First-principles data

Q: What does DFT (r2SCAN) give for A-type Y2O3 (P-3m1)?
A: The bulk modulus is 151 GPa.
In the lab, Y2O3 (Ia-3) shows a bulk modulus of 145 GPa.

Task: estimate the DD-r2SCANH with spin-orbit coupling result for Cu6GeMoS8 (F-43m, cubic).
Answer: calculated band gap 0.38 eV

Task: estimate the hybrid DFT (HSE06) result for CuGaO2 (Pna21).
Answer: calculated least direct gap 1.27 eV, calculated band gap with spin-orbit coupling 1.18 eV, density 5.71 g/cm³ and energy above competing phases 130 meV/atom
Experimentally, it has a band gap of 1.47 eV (powder, diffuse reflectance absorption edge). Experimentally, CuGaO2 (R-3m) has a density of 6.034 g/cm³ (X-ray).

Q: What does r2SCAN+rVV10 give for CaY14HfON15 (Pmma)?
A: The surface energy of the lowest termination of the easiest face is 0.92 J/m² and the work function of the lowest termination of the easiest face is 1.26 eV.

Task: estimate the DFT (r2SCAN) result for IrPd2Al2Bi (P4/nmm).
Answer: density 10.75 g/cm³, energy above competing phases 35 meV/atom, cohesive energy 4.86 eV/atom and states at Fermi level 0.25 per eV per atom

Task: estimate the DFT (r2SCAN) result for Ga3Al4Sb7 (gallium aluminum antimonide) (Imm2, orthorhombic).
Answer: energy of formation -0.25 eV/atom

Task: estimate the DFT (r2SCAN) result for Ca3MgCdO5 (calcium magnesium cadmium oxide) (Cm, monoclinic).
Answer: density 4.39 g/cm³, energy above competing phases 57 meV/atom and cohesive energy 5.05 eV/atom

Q: What does HSE06, as a correction to r2SCAN+rVV10 give for the (100) surface of CdIn2S4 (Fd-3m) (remark: about 0.3 eV more on a face of like energy)?
A: The ionisation energy by HSE06 is 6.75 eV and the electron affinity by HSE06 at the most stable face is 4.45 eV.

Task: estimate the r2SCAN+D4 result for beta-CuI (P-3m1, trigonal).
Answer: shear modulus 11 GPa and Young's modulus 28 GPa

Task: estimate the DFT (r2SCAN) result for Ge3SiO8 (P-4).
Answer: density 3.32 g/cm³ and cohesive energy 5.31 eV/atom

Task: estimate the DFT (r2SCAN) result for NbW2B (niobium tungsten boride) (Cmcm, orthorhombic).
Answer: density 14.33 g/cm³, cohesive energy 7.55 eV/atom and states at Fermi level 0.273 per eV per atom

Q: What does DFT (r2SCAN) give for the (11-1) face of Mo3(OH)I5 (C2/c, monoclinic)?
A: The surface energy is 0.10 J/m2.

Task: estimate the DFT (r2SCAN) result for Rh5IrAs3 (Imm2).
Answer: volume 15.4 Å³/atom

Q: What does DFT (r2SCAN) give for the (010) face of Co2FeN3 (cobalt iron nitride) (Imm2, orthorhombic)?
A: The surface energy is 1.39 J/m2.

Q: What does DFT (r2SCAN) give for La5YO8(NO3)2 (P-1, triclinic)?
A: The calculated band gap is 2.19 eV.

Task: estimate the DFT (r2SCAN) result for Hg2GeSiP4 (I-4, tetragonal).
Answer: density 5.97 g/cm³, energy above competing phases 4 meV/atom and cohesive energy 2.94 eV/atom

Task: estimate the DFT (r2SCAN) result for BaSrMg4N4 (barium strontium magnesium nitride) (P-3m1, trigonal).
Answer: bulk modulus 97 GPa

Task: estimate the r2SCAN+rVV10 result for GaTi2VO8 (gallium titanium vanadium oxide) (Pc, monoclinic).
Answer: density 4.81 g/cm³, energy above competing phases 15 meV/atom and cohesive energy 6.24 eV/atom

Q: What does hybrid DFT (HSE06) give for CuPS3 (P42/mnm)?
A: The calculated band gap is 2.35 eV.
In the lab, it shows a band gap of 2.2 eV (298 K, UV-vis diffuse reflectance).

Task: estimate the DFT (r2SCAN) result for a neutral vacant N site in Ti4MoN4 (titanium molybdenum nitride) (I4/m, tetragonal).
Answer: change of the net moment by a vacancy 0.00 μB

Q: What does r2SCANh give for Bi3ThGe5BO18 (P1, triclinic)?
A: The calculated band gap is 4.30 eV.

Q: What does DFT (r2SCAN) give for the (041) face of Sr3NiCu2 intermetallic (Cmcm, orthorhombic) (NSP calculation)?
A: The surface energy is 0.45 J/m2.

Task: estimate the DFT (r2SCAN) result for ZnCrO4 (zinc chromium oxide) (I-4, tetragonal).
Answer: volume 18.9 Å³/atom

Task: estimate the HSE06+D3 result for Na2SeS4 (C2/c, monoclinic).
Answer: energy of formation -0.59 eV/atom

Task: estimate the r2SCAN+rVV10 result for Cs6BSb3 (P21/m).
Answer: shear modulus 11 GPa and Young's modulus 26 GPa

Q: What does DFT (r2SCAN) give for PdSe (palladium selenide) (P63/mmc, hexagonal)?
A: The net moment is 0.00 μB/atom.

Q: What does r2SCAN+rVV10 give for BaCa2Ru2O7 (barium calcium ruthenium oxide) (P42/mnm, tetragonal)?
A: The energy of formation is -2.27 eV/atom.

Q: What does r2SCAN+rVV10 give for a neutral vacant S site in Ca15Mg6Sb4As2S12 (P3, trigonal) (S-rich limit)?
A: The defect formation energy is 4.41 eV.

Task: estimate the r2SCAN+rVV10 result for the (10-10) surface of GeSi3 (P-3m1).
Answer: surface energy 1.34 J/m2

Task: estimate the r2SCAN+rVV10 result for Ba2PaSb3 (C2/m).
Answer: energy of formation -1.07 eV/atom

Q: What does DFT (r2SCAN) give for Cr3SnC6SbTe2 (P3m1)?
A: The density is 4.88 g/cm³, the energy above competing phases is 87 meV/atom, the cohesive energy is 5.17 eV/atom and the states at Fermi level is 0.16 per eV per atom.

Task: estimate the r2SCAN+rVV10 result for the (010) surface of FeB-type LaSi (Pnma).
Answer: work function 2.92 eV